First-principles data

[PET-OMAD-S (machine-learned potential)] hexagonal PtSc6S2 (space group P-62m): cell volume per atom = 18.4 Å³/atom
[r2SCAN] La3Pd2O7 (space group I4/mmm): cell length a = 4.018 Å, c-axis lattice parameter = 20.52 Å, crystal density = 7.433 g/cm³, average nearest-neighbor distance = 2.159 Å
[mTASK] hexagonal Co3Ir3Ta2 (space group P-6m2): N(E) within ~0.2 eV of EF = 0.650 states/eV per atom
[PBEsol] Na3NiO2 (space group P42/mnm): theoretical band gap = 0.00 eV
[GW (G₀W₀@r²SCAN)] TlCu2InCl6 (space group R-3): theoretical direct gap Eg,dir = 2.759 eV
[PBEsol] ZnPb4SSe4 (space group I4/m): cell volume per atom = 26.0 Å³/atom
[MEAM (force field)] tetragonal NiCo3Mn4 (space group P4/mmm): C11 = 148.7 GPa, C12 = 197.3 GPa, C13 = 165.1 GPa, C33 = 194.7 GPa, C44 = 91.34 GPa
[GW (G₀W₀@r²SCAN)] rhombohedral AlIn6Sb7 (space group R3): theoretical band gap = 0.53 eV
[LDA] monoclinic C4H8N2O4 (space group C2/m), +2.4% shear strain between [100] and [010] (remark: doubtful): conduction-band effective mass = 1.81 m₀
[HSE06] Rb2Ag2ZrSe4 (space group C222), at 2 GPa: longest Se–X distance (X = first-shell neighbor) = 2.659 Å, relative change in volume ΔV/V0 = -7.721 %
[PBEsol] Ag2ClI (space group P3m1), +0.5% uniaxial strain along [11-20] (remark: doubtful): orientationally averaged electronic relative permittivity εr,∞ = 4.980, directionally averaged long-wavelength refractive index = 2.232
[r2SCAN] monoclinic NiCo2Fe3Mn6 (space group Cm): minimum distance from Ni to its nearest neighbors = 2.411 Å, longest Ni–X distance (X = first-shell neighbor) = 2.474 Å
[PBEsol] orthorhombic Fe6CoW (space group Fmmm) (remark: doubtful): total magnetic moment per atom = 0.18 μB per atom
[OFR2] orthorhombic RuCo3Ni2Si4 (space group Pmm2) (remark: doubtful: it includes the strain energy of another functional's geometry): energy difference ΔE with respect to the P2/m ordered configuration = -14.02 meV atom⁻¹
[LDA] tetragonal InNi2U2 (space group P4/mbm), +1.6% biaxial strain in the (001) plane: total magnetic moment per atom = 0.41 μB per atom
[GFN1-xTB (tight binding)] tetragonal PbCu8 (space group I4/mmm): cell volume per atom = 15.2 Å³/atom
[RS-DDH] monoclinic gallium orthovanadate (space group P2/c): strong-absorption onset (α = 10 μm⁻¹) = 3.179 eV, optical reflectance for 589 nm light = 21.87 %, 589 nm refractive index = 2.757, absorption index k at 589 nm = 0.000, 193 nm refractive index = 2.088, absorption index k at 193 nm = 1.298
[PBEsol] Mg3BN3 (space group P4/mmm), -0.75% biaxial strain in the (100) plane: min. optical phonon freq. at Γ (imag. as negative) = 143.7 cm-1
[PBE0-1/3] monoclinic C3H6O (space group P2_1/c): theoretical direct gap Eg,dir = 7.003 eV
[GW (G₀W₀@r²SCAN)] orthorhombic SnZnO2 (space group Imma): theoretical band gap = 2.29 eV
[LDA] LaGa2 (space group P6/mmm), +2% uniaxial strain along [1-100], other dimensions held: N(E) within ~0.2 eV of EF = 0.591 states/eV per atom, mean carrier speed at the Fermi energy = 4.291 10⁵ m/s, elastic strain energy = 4.611 meV atom⁻¹, uniaxial normal stress (compression negative) = 3.298 GPa
[r²SCAN+D3(BJ)] C3H6N6O5 (space group P21/c), at 6 GPa: cell length a = 9.616 Å, length of lattice vector b = 6.923 Å, c-axis lattice parameter = 9.830 Å, crystal density = 2.159 g/cm³, average nearest-neighbor distance = 1.176 Å, minimum distance from N to its nearest neighbors = 1.008 Å; vs expt.: C3H6N6O5 (P21/c): a = 10.165, b = 7.812, c = 9.959 Å (173 K, X-ray diffraction, on the paper's own axes)
[HSE06] tetragonal Ir4Fe5 (space group I4/mmm), +3.6% shear strain between [110] and [001] (remark: not the ground state): total magnetic moment per atom = 1.78 μB per atom
[rev-vdW-DF2] monoclinic SnTl2F2Cl4 (space group C2/m), +2% biaxial strain in the (001) plane: theoretical band gap = 2.73 eV
[r2SCAN] Ag4Au5Zn (space group P2/m), +1% uniaxial strain along [100]: cell length a = 7.220 Å, length of lattice vector b = 2.887 Å, c-axis lattice parameter = 8.422 Å, crystal density = 14.37 g/cm³, average nearest-neighbor distance = 2.797 Å, minimum distance from Ag to its nearest neighbors = 2.858 Å
[r²SCAN+D3(BJ)] monoclinic TiPd3TeSe7 (space group Cm), on the lattice of Pt3TiTeSe7: N(E) within ~0.4 eV of EF = 0.327 states/eV per atom
[MACE-MPA-0 (machine-learned potential)] tetragonal ZnCa4O5 (space group I4), +0.5% biaxial strain in the (001) plane: cell volume per atom = 13.5 Å³/atom
[N12] rhombohedral CuCo3Mo3 (space group R3m), at 12 GPa: theoretical band gap = 0.00 eV
[LDA] trigonal Co2Fe7 (space group P-3m1), +1.5% biaxial strain in the (0001) plane: N(E) within ~0.2 eV of EF = 0.828 states/eV per atom, degree of spin polarisation around EF = 14.24 %, maximum local spin moment = 2.479 μB
[r2SCAN] orthorhombic Cu2W3Ta (space group Cmmm): bulk modulus = 233 GPa
[PBEsol] trigonal Cd4Hg2S3Se3 (space group P3m1), +0.8% biaxial strain in the (0001) plane: cell volume per atom = 27.0 Å³/atom
[rVV10] α-oxygen (O), -1% uniaxial strain along [010]: maximum local spin moment = 0.645 μB, elastic strain energy = 0.033 meV atom⁻¹, uniaxial normal stress (compression negative) = -0.066 GPa